First-principles data

When Hf3TiCN3 [R3m] is calculated with PET-OMAD-S (machine-learned potential), the C44 is 190.7 GPa. We ran SevenNet-0 (machine-learned potential) on ordered AlP0.5As0.5 [R3m] and found that its C44 is 31.59 GPa, its Hill-averaged Poisson ratio is 0.309, its empirically estimated Vickers hardness is 5.463 GPa, its longitudinal acoustic velocity (polycrystalline average) is 6.605 km/s, its transverse acoustic velocity v_T in polycrystalline form is 3.472 km/s and its Debye characteristic temperature from elastic data is 411.8 K. When copper indium diselenide (CuInSe2) [P3m1] is calculated with PET-MAD-S 1.6 (machine-learned potential), the C44 is 11.35 GPa, the Hill-averaged Poisson ratio is 0.349, the longitudinal acoustic velocity (polycrystalline average) is 3.744 km/s, the transverse acoustic velocity v_T in polycrystalline form is 1.801 km/s and the Debye characteristic temperature from elastic data is 207.4 K. In the lab, CuInSe2 (I-42d) shows a Poisson's ratio of 0.35 (polycrystal, 295 K, from pulse-echo speeds of sound) and a Debye temperature of 243.7 K (polycrystal, from elastic constants, pulse-echo overlap sound velocities). In the lab, CuInSe2 (diamond-like, I-42d) shows a longitudinal speed of sound of 3.77 km/s (literature experiment) and a transverse speed of sound of 2.1 km/s (literature experiment). When Cd8SeS3Te4 [P3m1] is calculated with SevenNet-0 (machine-learned potential), the C44 is 9.14 GPa, the ω_max(Γ) of the simulation cell is 230.3 cm⁻¹, the energy of mixing ΔE_mix (reference states: Cd2SeTe and Cd2STe, both in space group P3m1) is -0.654 meV per atom, the Hill-averaged Poisson ratio is 0.380, the longitudinal acoustic velocity (polycrystalline average) is 3.125 km/s and the transverse acoustic velocity v_T in polycrystalline form is 1.375 km/s. When In8AsP3Sb4 [P3m1] is calculated with PET-OMAD-S (machine-learned potential), the C44 is 18.30 GPa, the ω_max(Γ) of the simulation cell is 295.8 cm⁻¹ and the energy of mixing ΔE_mix (reference states: In2AsSb and In2PSb, both in space group P3m1) is -0.257 meV per atom. When Ti3VC2N2 [R3m] is calculated with PET-OMAD-S (machine-learned potential), the C44 is 188.0 GPa and the Hill-averaged Poisson ratio is 0.241. When HfCoNiSi2 [I-4m2] is calculated with MACE-MPA-0 (machine-learned potential), the C44 is 97.73 GPa. We ran MACE-MPA-0+D3(BJ) (machine-learned potential) on ordered Sn0.5Si0.5C [P3m1] and found that its C44 is 71.54 GPa. When FeCoNi [P3m1] is calculated with EAM (force field), the C44 is 48.55 GPa, the Hill-averaged Poisson ratio is 0.341, the longitudinal acoustic velocity (polycrystalline average) is 5.167 km/s, the transverse acoustic velocity v_T in polycrystalline form is 2.537 km/s and the Debye characteristic temperature from elastic data is 379.5 K. When FeCoNi (Fm-3m) is measured, the Poisson's ratio is 0.35 (polycrystal). We ran MACE-MPA-0+D3(BJ) (machine-learned potential) on ordered Sc0.5In0.5N [R-3m] and found that its C44 is 92.21 GPa. When Li3InGa [R3m] is calculated with PET-OMAD-S (machine-learned potential), the C44 is 22.36 GPa. When Ti2CrN3 [I4/mmm] is calculated with PET-OMat-S (machine-learned potential), the C44 is 107.3 GPa. When HgCdTe2 [P-4m2] is calculated with PET-OMat-S (machine-learned potential), the C44 is 19.36 GPa, the Hill-averaged Poisson ratio is 0.320, the longitudinal acoustic velocity (polycrystalline average) is 2.814 km/s, the transverse acoustic velocity v_T in polycrystalline form is 1.447 km/s and the Debye characteristic temperature from elastic data is 145.2 K. We ran PET-OMat-S (machine-learned potential) on Ta3NbV2N6 [P-6] and found that its C44 is 162.4 GPa, its ω_max(Γ) of the simulation cell is 712.2 cm⁻¹, its energy of mixing ΔE_mix (reference states: TaNbN2 and TaVN2, both in space group P-6) is 6.645 meV per atom, its Hill-averaged Poisson ratio is 0.279, its longitudinal acoustic velocity (polycrystalline average) is 6.911 km/s and its transverse acoustic velocity v_T in polycrystalline form is 3.827 km/s. When rh-indium oxide is calculated with GGA-PBE, the C44 is 56.23 GPa, the Hill-averaged Poisson ratio is 0.325, the longitudinal acoustic velocity (polycrystalline average) is 5.753 km/s, the transverse acoustic velocity v_T in polycrystalline form is 2.929 km/s and the Debye characteristic temperature from elastic data is 412.7 K. We ran PET-OMat-S (machine-learned potential) on Na2LiSn [P6_3/mmc] and found that its C44 is 9.96 GPa. When HfZrSiGeO8 [I-4m2] is calculated with SevenNet-l3i5+D3(BJ) (machine-learned potential), the C44 is 82.64 GPa, the ω_max(Γ) of the simulation cell is 938.4 cm⁻¹ and the energy of mixing ΔE_mix (reference states: HfZrSi2O8 and HfZrGe2O8, both in space group I-4m2) is 6.272 meV per atom. We ran SevenNet-l3i5 (machine-learned potential) on Cd5SSe4 [R3m] and found that its C44 is 12.46 GPa. When CaBeTiPb2 [P4/nmm] is calculated with SevenNet-0 (machine-learned potential), the C44 is 14.61 GPa and the Hill-averaged Poisson ratio is 0.398. When CdZn2SeTe2 [P3m1] is calculated with PET-MAD-S 1.6 (machine-learned potential), the C44 is 17.48 GPa, the Hill-averaged Poisson ratio is 0.310, the longitudinal acoustic velocity (polycrystalline average) is 3.581 km/s, the transverse acoustic velocity v_T in polycrystalline form is 1.880 km/s and the Debye characteristic temperature from elastic data is 204.7 K. We ran PET-OMat-S (machine-learned potential) on Ta5NbN6 [P-62m] and found that its C44 is 185.2 GPa, its Hill-averaged Poisson ratio is 0.263, its longitudinal acoustic velocity (polycrystalline average) is 6.477 km/s, its transverse acoustic velocity v_T in polycrystalline form is 3.675 km/s and its Debye characteristic temperature from elastic data is 537.8 K. When CdMg5Se6 [P3m1] is calculated with SevenNet-0 (machine-learned potential), the C44 is 16.51 GPa. We ran PET-OMAD-S (machine-learned potential) on Pt3CuAl4 [R3] and found that its C44 is 58.49 GPa and its Hill-averaged Poisson ratio is 0.337. We ran PET-OMAD-S+D3(BJ) (machine-learned potential) on Sn3Se5S [R3] and found that its C44 is 16.00 GPa and its Hill-averaged Poisson ratio is 0.305. We ran PET-MAD-S 1.6 (machine-learned potential) on Rb2CdI2Cl2 [I4/mmm] and found that its C44 is 3.78 GPa, its ω_max(Γ) of the simulation cell is 209.9 cm⁻¹, its Hill-averaged Poisson ratio is 0.309, its longitudinal acoustic velocity (polycrystalline average) is 2.623 km/s, its transverse acoustic velocity v_T in polycrystalline form is 1.380 km/s and its Debye characteristic temperature from elastic data is 138.8 K. When Fe2Co3Ni3 [P-4m2] is calculated with PET-OMat-S (machine-learned potential), the C44 is 138.0 GPa. When PbSn4 [I-4m2] is calculated with GGA-PBEsol, the C44 is 21.81 GPa. We ran MACE-MPA-0 (machine-learned potential) on LiAg3O2 [R-3m] and found that its C44 is 8.88 GPa. We ran MACE-MPA-0 (machine-learned potential) on LaGe2TaO8 [I-4m2] and found that its C44 is 56.19 GPa, its ω_max(Γ) of the simulation cell is 835.6 cm⁻¹, its Hill-averaged Poisson ratio is 0.333, its longitudinal acoustic velocity (polycrystalline average) is 6.354 km/s, its transverse acoustic velocity v_T in polycrystalline form is 3.177 km/s and its Debye characteristic temperature from elastic data is 451.4 K. When ordered In0.4Ga0.6P [R3m] is calculated with PET-OMat-S (machine-learned potential), the C44 is 34.42 GPa. When In6Sb3PAs2 [P3m1] is calculated with PET-OMAD-S+D3(BJ) (machine-learned potential), the C44 is 19.05 GPa and the ω_max(Γ) of the simulation cell is 310.4 cm⁻¹. When Ti7NbC4 [R3m] is calculated with GFN1-xTB (tight binding), the C44 is 88.85 GPa.